Compound; Symmetry; Case; Theory; Result; experimental value
BeO; P63/m; at 4.5 GPa; PBEsol; "wavenumber of the lowest-lying optical phonon at the Brillouin zone centre (negative if imaginary) 234.0 cm⁻¹; average lattice thermal conductivity at room temperature 99.20 W/(m·K); lattice thermal conductivity κ_⊥ (normal to c) at room temperature 65.08 W/(m·K); lattice thermal conductivity in the c direction at room temperature 167.4 W/(m·K); direction-averaged lattice contribution to the thermal conductivity at room temperature with every element isotopically pure 99.55 W/(m·K)"; "BeO (P63mc) at ambient pressure: thermal conductivity 250 W/(m K) (substrate), thermal conductivity 370 W/(m K) (300 K); BeO (bromellite, P63mc) at ambient pressure: thermal conductivity 370 W/(m K) (in the basal plane)"
Ag5Pt; Pmmm; -; HSE06; wavenumber of the lowest-lying optical phonon at the Brillouin zone centre (negative if imaginary) 44.26 cm⁻¹; -